Simulation summary

[PBEsol] MgSiN2 (R3m): computed direct band gap = 1.520 eV; vs observed: MgSiN2 (Pna21): smallest direct gap = 6.35 eV (film, optical transmittance)
[PBEsol] low quartz (SiO₂), biaxially strained by +1.2% in the (0001) plane (remark: doubtful): hole effective mass mh* harmonically averaged over directions = 3.370 mₑ